PET-OMAD-S (machine-learned potential) gives TiHgS₂ (R3̄m, #166) a formation enthalpy of -1.02 eV atom⁻¹. HSE06+D3 predicts that C₁₀H₂I₂O₂S₂ (C2/c, #15) has an electron effective mass m* of 3.76 m_0. r2SCAN+D3(BJ) predicts that ordered WS₁.₅Te₀.₂₅Se₀.₂₅ (P1, #1) has a V/N of 19.3 Å^3/atom. r2SCAN+D3(BJ) predicts that PdNb₂S₆ (C2/m, #12) ((010) biaxial strain, ε = -1.2%) has a longest Pd–X distance (X = first-shell neighbor) of 2.328 Å and a perpendicular strain ε_⊥ along the (010) normal of 0.309 %. r2SCAN meta-GGA gives ordered Ba₀.₅Sr₀.₅RuO₃ (Imm2, #44) a cell parameter a of 5.619 Å, a b lattice parameter of 7.933 Å, a lattice parameter c of 5.656 Å, a ρ_calc of 6.890 g/cm^3, a mean nearest-neighbour (NN) spacing of 2.118 Å and a shortest Sr nearest-neighbour distance of 2.559 Å. HSE06+D3 predicts that ordered Ta₀.₅Nb₀.₅I₃Br (C2, #5) (-1.5% axial strain in the [010] direction) (remark: doubtful) has a directionally averaged hole effective mass (harmonic mean) of 0.670 m_0. DFT-LDA gives Sr2IrPtGa4 (Amm2) (+1.5% biaxial strain in the (001) plane, other dimensions held) a N(E) within ~0.2 eV of E_F of 0.442 states/eV per atom. GFN1-xTB (tight binding) gives niobium metal (Nb) ((110) biaxial strain, ε = +0.8%) a ΔE vs. the undeformed cell of 1.404 meV/atom and a mean in-plane stress σ_∥ (positive = tensile) of 1.071 GPa. When Li2S (Fm-3m) is measured, the bulk modulus is 52 GPa. PBEsol+D3 gives antifluorite lithium sulphide an incompressibility of 47 GPa. DFT (PBEsol) predicts that KGeVCl₆ (C2, #5) (FM configuration) has a magnetic moment of 0.22 Bohr magnetons per atom. DFT (PBEsol) gives ordered Ga₀.₅Al₀.₅N (P3m1, #156) (P3m1 ordering, 25% unlike pairs) a V/N of 10.9 Å^3/atom. r2SCAN+D3(BJ) gives 3R-niobium disulphide (at p = 4 GPa) a V/N of 18.0 Å^3/atom. HSE06+D3(BJ) gives ruthenium(III) iodide (RuI₃) (P6₃/mcm, #193) (remark: doubtful: the cells may be in different spin or electronic states, so their differences needn't come from the stated change) a N(E) within ~0.2 eV of E_F of 0.294 states/eV per atom. DFT (PBE) predicts that Nb₆Cr₈Co₈Ge₇ (Fm3̄m, #225) has a V/N of 13.2 Å^3/atom. GAM gives ordered Hg₀.₂₅Cd₀.₇₅S (R3m, #160) a formation enthalpy of -0.41 eV atom⁻¹. DFT-LDA predicts that Ni5SnP (P4/mmm) has a formation enthalpy of -0.44 eV atom⁻¹. DFT (PBEsol) gives Y12TlSn3 (P4/mmm) a N(E) within ~0.4 eV of E_F of 1.228 states/eV per atom. DFT (PBEsol) predicts that Nb₄V₂Mo₃ (P3̄m1, #164) has a V/N of 15.7 Å^3/atom. In experiments on C15H10O2 (P-1) at ambient pressure, the volume is 9.78 Å³/atom (296 K, diffraction). rVV10 gives C₁₅H₁₀O₂ (P1̄, #2) (at p = 1 GPa) a V/N of 8.8 Å^3/atom. r2SCAN+D3(BJ) predicts that DyIBr (P2₁/m, #11) (lattice parameters set to LaIBr values) has a magnetic moment of 1.45 Bohr magnetons per atom. LAK predicts that Ru₉Pt (P6̄m2, #187) has a N(E) within ~0.2 eV of E_F of 0.852 states/eV per atom. BLYP predicts that NaLiAuF₆ (P3̄1c, #163) (remark: doubtful: the average over energy may be far from the value at the Fermi level itself, and can even change the other way) has a N(E) within ~0.4 eV of E_F of 0.611 states/eV per atom. DFT (PBEsol) gives CdTiN₂ (P3m1, #156) a directionally averaged hole effective mass (harmonic mean) of 0.368 m_0. HSE06+BSE gives Cd2HfTiO6 (R3) (-1.5% uniaxial strain along [0001]) an index of refraction at 589 nm (excitons included) of 2.301.